Q: What does DFT-PBEsol give for HgSbSe2 [R-3m]?
A: The elastic stiffness constant C44 is -6.17 GPa.

Q: What does DFT (r2SCAN) give for Al3NPAs [P3m1]?
A: The elastic stiffness constant C44 is 45.06 GPa, the ν_VRH is 0.301, the Vickers hardness H_V from an empirical formula is 6.910 GPa, the v_L (polycrystal) is 7.133 km/s, the aggregate shear-wave velocity V_S is 3.803 km/s and the Debye temperature from elastic wave velocities is 486.6 K.

Q: What does SevenNet-l3i5 (machine-learned potential) give for Sr2SbCl [P4/mmm]?
A: The elastic stiffness constant C44 is 4.09 GPa.

Q: What does GFN1-xTB (tight binding) give for Ga3AlAs4 [P3m1]?
A: The elastic stiffness constant C44 is 22.06 GPa, the ν_VRH is 0.276, the Vickers hardness H_V from an empirical formula is 4.340 GPa, the v_L (polycrystal) is 4.420 km/s, the aggregate shear-wave velocity V_S is 2.459 km/s and the Debye temperature from elastic wave velocities is 285.1 K.

Task: estimate the DFT (LDA) result for Al2AsBi [P3m1] (remark: doubtful).
Answer: elastic stiffness constant C44 24.90 GPa, ν_VRH 0.284, v_L (polycrystal) 4.250 km/s, aggregate shear-wave velocity V_S 2.334 km/s and Debye temperature from elastic wave velocities 260.3 K

Q: What does PET-OMat-S (machine-learned potential) give for MgHg5Se3Te3 [P3m1] (on the lattice of MgCd5Se3Te3)?
A: The elastic stiffness constant C44 is 10.37 GPa, the ν_VRH is 0.361, the v_L (polycrystal) is 2.857 km/s, the aggregate shear-wave velocity V_S is 1.333 km/s and the Debye temperature from elastic wave velocities is 139.9 K.

Q: What does PET-OMat-S (machine-learned potential) give for InGaAl4As6 [P3m1]?
A: The elastic stiffness constant C44 is 31.94 GPa.

Task: estimate the MACE-MPA-0+D3(BJ) (machine-learned potential) result for In2Ga2AlSb5 [R3m].
Answer: elastic stiffness constant C44 17.86 GPa, ν_VRH 0.314, Vickers hardness H_V from an empirical formula 3.211 GPa, v_L (polycrystal) 3.821 km/s, aggregate shear-wave velocity V_S 1.990 km/s and Debye temperature from elastic wave velocities 210.9 K

Task: estimate the Stillinger-Weber (force field) result for CdS [P63mc] (lattice parameters set to CdSe values).
Answer: elastic stiffness constant C44 33.65 GPa, ν_VRH 0.181, v_L (polycrystal) 4.625 km/s, aggregate shear-wave velocity V_S 2.885 km/s and Debye temperature from elastic wave velocities 312.9 K
Experimentally, unstrained CdS (P63mc) has a C44 of 15 GPa and a Poisson's ratio of 0.38. Experimentally, unstrained CdS (hexagonal, P63mc) has a Debye temperature of 215 K. Experimentally, unstrained CdS (hexagonal, point group 6mm, P63mc) has a transverse speed of sound of 1800 m/s (single crystal, shear mode). Experimentally, unstrained CdS (wurtzite, P63mc) has a longitudinal speed of sound of 4.24 km/s.

Q: What does MACE-MPA-0 (machine-learned potential) give for Mn2Fe4CdGe [R-3m]?
A: The elastic stiffness constant C44 is 37.76 GPa, the ν_VRH is 0.368, the v_L (polycrystal) is 4.733 km/s, the aggregate shear-wave velocity V_S is 2.162 km/s and the Debye temperature from elastic wave velocities is 309.8 K.

Task: estimate the PET-MAD-S 1.6 (machine-learned potential) result for Cs2AgBiSb2 [P-4m2].
Answer: elastic stiffness constant C44 6.22 GPa, ν_VRH 0.320, v_L (polycrystal) 2.183 km/s, aggregate shear-wave velocity V_S 1.124 km/s and Debye temperature from elastic wave velocities 109.7 K

Q: What does DFT-PBE give for L12 HfIr3?
A: The elastic stiffness constant C44 is 207.5 GPa, the ν_VRH is 0.263, the v_L (polycrystal) is 4.932 km/s, the aggregate shear-wave velocity V_S is 2.795 km/s and the Debye temperature from elastic wave velocities is 370.5 K.

Task: estimate the PET-OMAD-S (machine-learned potential) result for LiPt2S3 [R-3m].
Answer: elastic stiffness constant C44 3.50 GPa and ν_VRH 0.368

Q: What does PET-OMAD-S (machine-learned potential) give for Ag9InAuBi [P3m1]?
A: The elastic stiffness constant C44 is 22.64 GPa.

Q: What does PET-OMAD-S (machine-learned potential) give for AlB2 [P6/mmm]?
A: The elastic stiffness constant C44 is 26.81 GPa.

Task: estimate the PET-MAD-S 1.6 (machine-learned potential) result for TiHfSi [P63/mmc].
Answer: elastic stiffness constant C44 75.61 GPa, ν_VRH 0.265, v_L (polycrystal) 5.130 km/s, aggregate shear-wave velocity V_S 2.902 km/s and Debye temperature from elastic wave velocities 376.1 K

Task: estimate the PET-OMAD-S+D3(BJ) (machine-learned potential) result for InS [P63/mmc].
Answer: elastic stiffness constant C44 10.73 GPa and ν_VRH 0.283

Task: estimate the Stillinger-Weber (force field) result for Cd5HgS5Se [P31m].
Answer: elastic stiffness constant C44 33.95 GPa, ν_VRH 0.248, v_L (polycrystal) 4.470 km/s, aggregate shear-wave velocity V_S 2.587 km/s and Debye temperature from elastic wave velocities 291.1 K

Q: What does DFT (LDA) give for CdSiSeTe2 [R3m]?
A: The elastic stiffness constant C44 is 9.80 GPa.

Q: What does PET-OMat-S (machine-learned potential) give for MnCuTe2 [P4/mmm]?
A: The elastic stiffness constant C44 is 9.41 GPa, the ν_VRH is 0.340, the v_L (polycrystal) is 3.406 km/s, the aggregate shear-wave velocity V_S is 1.678 km/s and the Debye temperature from elastic wave velocities is 199.8 K.

Task: estimate the PET-MAD-S 1.6 (machine-learned potential) result for GeBi2Se2Te2 [R3m].
Answer: elastic stiffness constant C44 17.39 GPa

Task: estimate the Stillinger-Weber (force field) result for HgZnSeTe [P3m1].
Answer: elastic stiffness constant C44 20.18 GPa, ν_VRH 0.328, v_L (polycrystal) 3.414 km/s, aggregate shear-wave velocity V_S 1.726 km/s and Debye temperature from elastic wave velocities 189.3 K

Task: estimate the MACE-MPA-0 (machine-learned potential) result for AgCuAl2 [P3m1].
Answer: elastic stiffness constant C44 27.52 GPa, ν_VRH 0.360, v_L (polycrystal) 4.597 km/s, aggregate shear-wave velocity V_S 2.150 km/s and Debye temperature from elastic wave velocities 289.1 K

Q: What does PET-MAD-S 1.6+D3(BJ) (machine-learned potential) give for Cd2STe [P3m1]?
A: The elastic stiffness constant C44 is 11.38 GPa, the ν_VRH is 0.366, the v_L (polycrystal) is 3.548 km/s, the aggregate shear-wave velocity V_S is 1.629 km/s and the Debye temperature from elastic wave velocities is 176.9 K.